Computed values

Ag2 Ga1 Sr1 [R$\bar{3}$m, #166] was studied in HSE06, where its volume equals 25.1 Å³ per atom. chalcopyrite silver gallium telluride (under +2.4% shear between [100] and [001]) was studied in PET-OMAD-S+D3(BJ) (machine-learned potential), where its energy relative to the unstrained cell equals 1.278 meV/atom and its shear stress equals 0.580 GPa. Pb1 S2 Se2 Si1 [C2, #5] was studied in HSE06, where its calculated band gap equals 1.52 eV. Within optB88-vdW, WCoCu [Imm2] is found to have a volume of 12.6 Å³ per atom. Ca4NBiTe [Cmcm] was studied in r²SCAN, where its formation energy equals -1.39 eV per atom. Within GFN1-xTB (tight binding), beta-Sn [I41/amd] (-3.6% uniaxial strain along [100]) (remark: doubtful) is found to have an energy relative to the unstrained cell of -140.4 meV/atom and a uniaxial stress, positive in tension of 6.758 GPa. Within PBEsol+D3(BJ)+U, chalcopyrite copper aluminum disulfide (+2% strain applied along the [001] axis) is found to have a volume of 17.7 Å³ per atom. As measured, unstrained CuAlS2 (I-42d) has a volume of 18.38 Å³/atom (diffraction). Within RPA@r2SCAN, C1 O1 Ta2 [P4/mmm, #123] (remark: doubtful: the cell and its end members may not have kept one structure) is found to have an energy of mixing from TaC and TaO in the Fm-3m structure of -62.19 meV/atom.